First-principles data

Q: What does HSE12 give for VSnPtSe6 in Cm (spins alternating (001) planes)?
A: The theoretical band gap is 0.00 eV.

Task: estimate the rVV10 result for Ni2AuCuIn8 in P422.
Answer: theoretical band gap 0.00 eV

Experiment gives unstrained FeB4 (Pnnm) a band gap of 0 eV (a metal, no gap).
Task: estimate the DFT (PBEsol) result for FeB4 in Pnnm (+3% biaxial strain in the (001) plane).
Answer: theoretical band gap 0.00 eV

Task: estimate the GLLB-SC result for HP1-SiS$_{2}$ (uniaxial strain ∥ [001]: -3.6%).
Answer: theoretical band gap 5.57 eV

Task: estimate the r2SCAN+D4 result for triclinic C$_{20}$H$_{20}$F$_{6}$O$_{4}$PS$_{12}$ in P$\bar{1}$ (uniaxial strain ∥ [010]: +1.5%).
Answer: theoretical band gap 0.00 eV

Task: estimate the PBEsol+DMFT result for Mn3Co5 in Pmm2.
Answer: theoretical band gap 0.00 eV

Q: What does HSE06 hybrid DFT give for orthorhombic ZrNb$_{2}$Pt in Ama2?
A: The theoretical band gap is 0.00 eV.

Task: estimate the HSE06 hybrid DFT result for orthorhombic Cs$_{2}$CdSnTeSe$_{3}$ in Cmm2.
Answer: theoretical band gap 2.38 eV

Task: estimate the DFT (PBEsol) result for hexagonal Hf$_{6}$GeAs$_{2}$ in P$\bar{6}$.
Answer: theoretical band gap 0.00 eV

Q: What does DFT-LDA give for HgMoO4 in P2/c?
A: The theoretical band gap is 1.67 eV.

Q: What does RS-DDH give for monoclinic C$_{13}$H$_{10}$N$_{4}$Te$_{5}$ in C2 ((010)-plane biaxial strain: -0.75%)?
A: The theoretical band gap is 2.48 eV.

Task: estimate the HSE06 hybrid DFT result for tetragonal Cu$_{2}$GeAs$_{2}$ in I$\bar{4}$2d (cell parameters taken from Cu$_{2}$GeP$_{2}$).
Answer: theoretical band gap 0.00 eV

Q: What does HSE06 hybrid DFT give for trigonal Ta$_{3}$MoN$_{2}$ in P$\bar{3}$m1 (P$\bar{3}$m1-ordered, unlike-pair fraction 12%)?
A: The theoretical band gap is 0.00 eV.

When unstrained HgO (Pnma) is measured, the band gap is 2.19 eV (photoconductivity).
Task: estimate the r2SCAN+D3(BJ) result for orthorhombic HgO ((010)-plane biaxial strain: -2.4%).
Answer: theoretical band gap 1.53 eV

Task: estimate the MS-B86bl result for TiCoNi in I4mm (at 7.5 GPa).
Answer: theoretical band gap 0.00 eV

Task: estimate the r2SCAN meta-GGA result for monoclinic NiAgCu$_{2}$ in P2/m (+2% biaxial strain parallel to (100), zero out-of-plane strain).
Answer: theoretical band gap 0.00 eV